Calculated properties

Calculations on tetragonal Li<sub>4</sub>NH (space group I4<sub>1</sub>/a, No. 88) with DFT-HSE06 yield a theoretical band gap of 3.01 eV.

With DFT-r2SCAN, we obtain for orthorhombic LaGeH (space group Cmcm, No. 63) a formation energy per atom of -0.90 eV per atom.

Calculations on pekovite (SrSi<sub>2</sub>B<sub>2</sub>O<sub>8</sub>) with r²SCAN+rVV10 yield a formation energy per atom of -3.04 eV per atom.

Calculations on trigonal Pt<sub>2</sub>GaAl<sub>2</sub> (space group P-3m1, No. 164) with DFT-PBE yield a mean atomic volume of 16.5 Å³ per atom.

With r²SCAN+rVV10, we obtain for NaAuTe (space group Pmma) a formation energy per atom of -0.53 eV per atom.

With DFT-r2SCAN, we obtain for orthorhombic RbTi<sub>2</sub>O<sub>2</sub>F<sub>5</sub> (space group Pmm2, No. 25) a theoretical band gap of 3.68 eV.

Calculations on orthorhombic Sc<sub>3</sub>CuC<sub>4</sub> (space group Immm, No. 71) with DFT-PBE yield a theoretical band gap of 0.00 eV.

Calculations on Hf2NbHS6 (space group R3m) with r²SCAN+rVV10 yield a mean atomic volume of 19.3 Å³ per atom.

With r²SCAN+D4, we obtain for rhombohedral BiCl<sub>3</sub> (space group R32, No. 155) a mass density of 4.51 g/cm3 and a formation energy with respect to competing phases of 8 meV per atom. Experiment gives BiCl3 (Pna21) a density of 4.75 g/cm³ (printed as specific gravity).

Calculations on hexagonal ordered K<sub>0.25</sub>Na<sub>0.75</sub>S (space group P-6m2, No. 187) with DFT-r2SCAN yield a formation energy per atom of -0.97 eV per atom.

Calculations on orthorhombic AlOCl (space group Pca2<sub>1</sub>, No. 29) with r²SCAN+D4 yield a static dielectric constant κ of 5.5.

With DFT-r2SCAN, we obtain for rhombohedral NaTlO (space group R3m, No. 160) a mean atomic volume of 20.1 Å³ per atom.

Calculations on hexagonal Li<sub>2</sub>IrC (space group P6/mmm, No. 191) with r²SCAN+rVV10 yield a mean atomic volume of 12.2 Å³ per atom.

Calculations on orthorhombic K<sub>3</sub>BaP<sub>3</sub> (space group Cmcm, No. 63) (temperature: 300) with Boltzmann equation in PET-OMAD, on a structure that the potential relaxed and DFT didn't yield a fractional contribution of the wave-like channel to κ<sub>ph</sub> at T = 300 K from the BTE using a machine-learning potential (MLP) of 22 %, a proportion of heat-carrying phonon scattering due to 4-phonon interactions at 300 K (Peierls-Boltzmann equation, machine-learning force field) of 15 % and a thermal-conductivity-weighted median phonon mean free path at 300 K from the BTE with a machine-learning interatomic potential of 8.2 nm.

Calculations on orthorhombic GeF<sub>2</sub> (space group P2<sub>1</sub>2<sub>1</sub>2<sub>1</sub>, No. 19) with DFT-r2SCAN yield a net magnetization of 0.00 μ_B/atom.

Calculations on cubic PdPbSb (space group P2<sub>1</sub>3, No. 198) with DFT-r2SCAN yield a net magnetization of 0.00 μ_B/atom.

Calculations on KVTeO6 (space group Pnma) with DFT-r2SCAN yield an optical permittivity ε<sub>opt</sub> of 4.30.

With DFT-r2SCAN, we obtain for hexagonal TiBeC (space group P-6m2, No. 187) a bulk modulus of elasticity of 232 GPa, a modulus of rigidity of 219 GPa and a tensile modulus of 500 GPa.

Calculations on hexagonal Lu<sub>2</sub>InC (space group P6<sub>3</sub>/mmc, No. 194) with DFT-r2SCAN yield a mass density of 9.45 g/cm3, a formation energy with respect to competing phases of 19 meV per atom, a cohesive energy per atom of 5.26 eV per atom and a N(E<sub>F</sub>) of 0.38 per eV per atom.

Calculations on cubic Rb<sub>2</sub>Se with DFT-r2SCAN yield a mean atomic volume of 43.5 Å³ per atom. In experiments on it, the volume is 42.97 Å³/atom (diffraction).

Calculations on tetragonal RuO<sub>2</sub> (space group P4<sub>2</sub>/mnm, No. 136) with DFT-r2SCAN yield an α<sub>sol</sub> (flat surface) of 57 % and a luminous transmittance in daylight (200 nm film) of 0.0 %.

Calculations on orthorhombic NaBa<sub>2</sub>O (space group Cmme, No. 67) with DFT-r2SCAN yield a mean atomic volume of 45.4 Å³ per atom.

With DFT-HSE06, we obtain for rhombohedral Ca<sub>3</sub>Sn<sub>4</sub>Te<sub>7</sub> (space group R-3m, No. 166) a theoretical band gap of 1.10 eV.

Calculations on cubic IrSbTe (space group P2<sub>1</sub>3, No. 198) with DFT-HSE06 yield a theoretical direct band gap of 1.61 eV and a theoretical band gap including spin-orbit coupling of 1.19 eV.